Simulation summary

| formula | space group | method | remark | result | measured |
|---|---|---|---|---|---|
| BaCeO3 | Imma | HSE06 | - | calculated least direct gap 4.12 eV | BaCeO3 (Pnma): optical gap 4.1 eV (at an unstated temperature, by optical absorption spectroscopy) |
| BaFeNiSb<sub>2</sub> | I-4m2 | r²SCAN | - | density 6.77 g/cm³; energy above competing phases 130 meV/atom; cohesive energy 3.76 eV/atom; states at Fermi level 0.44 per eV per atom | - |
| Mg<sub>2</sub>SbN<sub>3</sub> | Cm | r²SCAN | - | formation energy -0.47 eV/atom | - |
| Rb<sub>2</sub>NiPdF<sub>6</sub> | P4/mmm | r2SCAN linear response, mean field | - | mean-field Néel temperature by linear response 718 K | - |
| ScMoF<sub>6</sub> | R-3 | r2SCAN+U | - | calculated band gap 4.43 eV | - |
| Sr<sub>2</sub>TbRuO<sub>6</sub> | P2<sub>1</sub>/c | r²SCAN | 4f moments left out | largest atomic moment 1.61 μB; magnetisation 0.00 T; lead of parallel spins over the best other order -35 meV per magnetic atom | ordered moment 4.98 μB (powder, for Tb, 10 K, neutron diffraction) |
| ThHgPo3 | Cmcm | r2SCAN+rVV10 | - | shear modulus 17 GPa; Young's modulus 45 GPa | - |
| Y<sub>2</sub>ZnMnO<sub>6</sub> | P2<sub>1</sub>/c | r2SCAN+U | - | calculated least direct gap 2.52 eV | - |